Calculated properties

We ran r2SCAN meta-GGA on BaZrTe3 (Pnma) and found that its calculated smallest direct gap is 0.191 eV.
When 8H-SiC is calculated with GLLB-SC, the hole mass (harmonic mean over directions) is 0.753 m_e. When SiC (α, hexagonal, P63mc) is measured, the hole mass is 1 m_e.
We ran WC on tetragonal Al2CuRh (P4/mmm, tetragonal) (under biaxial strain of -1% in the (001) plane) and found that its density of states within about 0.2 eV of the Fermi level is 0.287 states/eV per atom and its mean Fermi velocity is 7.404 10⁵ m/s.
When hexagonal SnZnN2 (P-6m2, hexagonal) is calculated with optB88-vdW, the volume is 16 Å³ per atom.
When LiBiHf2O6 (P4/mmm) is calculated with DFT (PBE), the energy of formation is -2.5 eV per atom.
We ran DFT (PBEsol) on monoclinic NbW2TiO8 (P2/m, monoclinic) ((010) in-plane biaxial strain of +3%, no out-of-plane cell relaxation) and found that its density of states within about 0.4 eV of the Fermi level is 0.489 states/eV per atom, its energy relative to the unstrained cell is 34.86 meV/atom and its mean in-plane stress, positive in tension is 16.01 GPa.
When rhombohedral HfNiO3 (R-3, rhombohedral) (ferromagnetic) is calculated with DFT (PBE), the energy of formation is -2.3 eV per atom.
We ran DFT (PBE) on trigonal LiSbS2 (P-3m1, trigonal) and found that its hole mass (harmonic mean over directions) is 0.680 m_e, its shear modulus (Hill average) is 21.94 GPa, its Young's modulus (Hill average) is 56.04 GPa, its elastic constant C11 is 93.21 GPa and its elastic constant C12 is 29.66 GPa.
We ran PET-OMAD-S (machine-learned potential) on In10GaSn (C2) and found that its energy of formation is 0.0 eV per atom.
We ran DFT (PBE) on rhombohedral AlScN2 (R-3m, rhombohedral) (under biaxial strain of -1% in the (11-20) plane) and found that its lattice constant c is 14.68 Å, its density is 4.213 g/cm³, its mean distance to the nearest neighbour is 2.104 Å, its shortest distance from N to its first shell of neighbours is 2.073 Å, its longest distance from N to its first shell of neighbours is 2.204 Å and its strain normal to the (11-20) plane is 0.480 %.
We ran PET-OMat-S (machine-learned potential) on t-ZrO2 (uniaxially strained by -2% along [110]) and found that its energy relative to the unstrained cell is 5.726 meV/atom and its uniaxial stress, positive in tension is -7.875 GPa.
When monoclinic Sn4Ni4CuAg7 (Pm, monoclinic) is calculated with r2SCAN meta-GGA, the density of states within about 0.4 eV of the Fermi level is 0.415 states/eV per atom.
When monoclinic Pb3Ge8C (Pm, monoclinic) is calculated with revTPSS, the volume is 25 Å³ per atom.
When Mg2LaCu9 (P63/mmc) is calculated with DFT-LDA, the energy of formation is -0.2 eV per atom.
When monoclinic Hf4SSe6Te (Pm, monoclinic) ((001) in-plane biaxial strain of +2.4%, no out-of-plane cell relaxation) is calculated with PBE0, the calculated smallest direct gap is 1.350 eV.
We ran DFT (PBE) on Fe2Ni (P-3m1) (-1.2% biaxial strain in the (0001) plane) and found that its volume is 11 Å³ per atom.
We ran HSE06@PBE on an ultrathin sheet of MoSSe (remark: doubtful) and found that its ionization potential is 5.4 eV.
We ran PBE0 on trigonal ScYO3 (P3m1, trigonal) (same cell size and shape as InScO3) and found that its calculated smallest direct gap is 6.738 eV.
When orthorhombic Ta2NbZrSi4 (Pmmm, orthorhombic) is calculated with r2SCAN meta-GGA (remark: doubtful: it includes the strain energy of another functional's geometry), the energy of formation is -0.3 eV per atom.
We ran DFT (PBE) on cubic HfSr2GeO6 (Fm-3m, cubic) and found that its calculated band gap is 4.2 eV.
We ran DFT (PBEsol) on triclinic Al4PtCuCo2 (P1, triclinic) and found that its density of states within about 0.2 eV of the Fermi level is 0.688 states/eV per atom.
When fluorite-type CuAl2 (under biaxial strain of +3% in the (001) plane) is calculated with DFT (PBEsol) (remark: without LO-TO splitting), the top optical phonon is 310 cm⁻¹.
When cubic MnRuLa2O6 (Fm-3m, cubic) is calculated with DFT (PBE), the density of states within about 0.2 eV of the Fermi level is 0.288 states/eV per atom, the spin polarisation near the Fermi level is -24.43 % and the largest spin moment on one atom is 2.794 μB.
When chalcopyrite InAgS2 (under biaxial strain of -1% in the (110) plane) is calculated with r2SCAN meta-GGA, the volume is 24 Å³ per atom. Experiment gives unstrained InAgS2 (I-42d) a volume of 24.16 Å³/atom (diffraction).
When NiAu (P4/mmm) (spins ferromagnetic) is calculated with DFT (PBE) (remark: doubtful), the density of states within about 0.4 eV of the Fermi level is 1.130 states/eV per atom and the spin polarisation near the Fermi level is -41.75 %.
We ran r2SCAN meta-GGA on tetragonal NbAs (I4_1md, tetragonal) and found that its bulk modulus is 171 GPa. In experiments on it, the bulk modulus is 180 GPa (tetragonal, high-pressure XRD).
When cubic ZrN (Fm-3m, cubic) (same cell size and shape as TiN) is calculated with DFT (PBE), the bulk modulus is 624 GPa. As measured, unstrained ZrN (cubic rocksalt, Fm-3m) has a bulk modulus of 249 GPa.
We ran r2SCAN meta-GGA on Ni2In-type GaPtMn (without spin polarization) and found that its volume is 14 Å³ per atom. As measured, GaPtMn (P63/mmc) has a volume of 15.08 Å³/atom (diffraction).
When Sn4C3Ge (P3m1) is calculated with rev-vdW-DF2, the density is 6.369 g/cm³, the mean distance to the nearest neighbour is 2.258 Å, the lattice constant a is 3.724 Å, the lattice constant c is 12.67 Å and the mean distance from the Sn site to its first shell of neighbours is 2.244 Å.
We ran DFT-LDA on orthorhombic Co3Mn5N2 (Pmm2, orthorhombic) (remark: doubtful) and found that its lattice constant a is 3.637 Å, its lattice constant b is 5.165 Å, its lattice constant c is 5.169 Å, its density is 8.199 g/cm³, its mean distance to the nearest neighbour is 1.960 Å and its shortest distance from N to its first shell of neighbours is 1.810 Å.
When GeSi9 (R3m) is calculated with DFT (PBE), the lattice constant a is 3.885 Å, the lattice constant c is 47.55 Å, the density is 2.608 g/cm³, the mean distance to the nearest neighbour is 2.370 Å, the shortest distance from Ge to its first shell of neighbours is 2.394 Å and the longest distance from Ge to its first shell of neighbours is 2.423 Å.
We ran r2SCAN+rVV10 on monoclinic TiSiO4 (P2, monoclinic) (remark: doubtful) and found that its hole mass (harmonic mean over directions) is 2.059 m_e.